Computed values

## defect chalcopyrite ZnAl<sub>2</sub>Se<sub>4</sub>
PBEsol results
elastic stiffness c33: 65.09 GPa
elastic stiffness c44: 36.29 GPa
isotropic Poisson ratio (VRH): 0.250
isotropic aggregate V<sub>P</sub>: 4.190 km s⁻¹
shear sound speed (polycrystalline): 2.421 km s⁻¹
θ<sub>D</sub>^el: 279.0 K

## tetragonal TiHfCN (space group No. 123)
PBEsol results
lowest zone-center optical phonon frequency (negative if imaginary): 227.1 cm⁻¹
phonon-induced electrical resistivity parallel to the basal plane at room temperature: 14.60 uOhm cm
phonon-limited resistivity along the c axis at room temperature: 14.79 uOhm cm
λ<sub>e</sub>-ph: 0.482
electronic MFP λ<sub>e</sub> (T = 300 K): 7.421 nm

## tetragonal ordered Hf<sub>0.25</sub>Zr<sub>0.75</sub>N (space group No. 123)
r2SCAN results
lowest zone-center optical phonon frequency (negative if imaginary): 122.6 cm⁻¹

## zinc-blende BP (space group No. 216)
PBEsol results
polycrystalline shear modulus in the Voigt-Reuss-Hill approximation: 163.6 GPa
VRH Young's modulus: 371.1 GPa
elastic stiffness c11: 346.0 GPa
elastic stiffness c12: 80.71 GPa
elastic stiffness c44: 188.1 GPa
experiment: shear modulus = 136 GPa, Young's modulus = 324 GPa, C11 = 315 GPa (cubic, single crystal, 298 K), C12 = 100 GPa (293 K), C44 = 190 GPa (single crystal, picosecond interferometry at room temperature)

## fluorite-type AuIn<sub>2</sub>, +1% biaxial strain in the (111) plane
PET-MAD-S 1.6 (machine-learned potential) results
average volume per atom: 23.9 Å³/atom
experiment: unstrained AuIn2 (Fm-3m): volume = 22.91 Å³/atom (diffraction)

## trigonal VNbC (space group No. 156)
PBEsol results
elastic stiffness c44: 19.35 GPa
basal-plane Drude plasma energy ħω_p: 2.762 eV
product of resistivity and electron mean free path, averaged over directions: 18.67 10⁻¹⁶ Ω m²
product of resistivity and electron mean free path in the ab plane: 19.00 10⁻¹⁶ Ω m²

## layered LiRhO2 (space group R-3m)
PBEsol results
remark: without LO-TO splitting
highest optical phonon frequency at Γ: 506 cm⁻¹

## ScCu (space group Pm-3m), on the lattice of ScAu
PBEsol results
density of states within about 0.2 eV of the Fermi energy: 0.772 states/eV per atom
⟨v<sub>F</sub>⟩: 4.415 10⁵ m/s
VRH Young's modulus: 84.84 GPa
elastic stiffness c11: 96.43 GPa
elastic stiffness c12: 32.31 GPa
elastic stiffness c44: 35.89 GPa

## TaNbC2 (space group P-6m2)
SevenNet-l3i5 (machine-learned potential) results
E<sub>f</sub>: -0.17 eV atom⁻¹

## alpha-Mg<sub>3</sub>Sb<sub>2</sub>
GW (G₀W₀@LDA) results
computed VBM–CBM gap: 0.53 eV
experiment: band gap = 0.82 eV (hexagonal)

## Na4HCl3 (space group Pm-3m)
PET-OMAD-S (machine-learned potential) results
average volume per atom: 20.9 Å³/atom

## RuAgCu2 (space group P3m1)
r2SCAN results
E<sub>f</sub>: 0.30 eV atom⁻¹

## delafossite CuAlO<sub>2</sub> (space group No. 166), at 4 GPa
PBEsol results
long-wavelength refractive index n<sub>∞</sub> averaged over polarisation directions: 2.389
birefringence n<sub>∥</sub> − n<sub>⊥</sub> relative to the optic axis: -0.365

## berndtite (SnS<sub>2</sub>) (space group No. 164), -2.25% uniaxial strain along [1-100], other dimensions held
PBEsol+D3 results
ΔE vs. the undeformed cell: 4.728 meV atom⁻¹
σ<sub>uniaxial</sub> (tensile > 0): -3.191 GPa

## cubic ordered CaTe<sub>0.25</sub>S<sub>0.75</sub> (space group No. 221)
PBEsol results
birefringence n<sub>∥</sub> − n<sub>⊥</sub> relative to the optic axis: 0.000

## trigonal Ta<sub>2</sub>VNbC<sub>2</sub> (space group No. 156)
MACE-MPA-0 (machine-learned potential) results
remark: without LO-TO splitting
highest optical phonon frequency at Γ: 586 cm⁻¹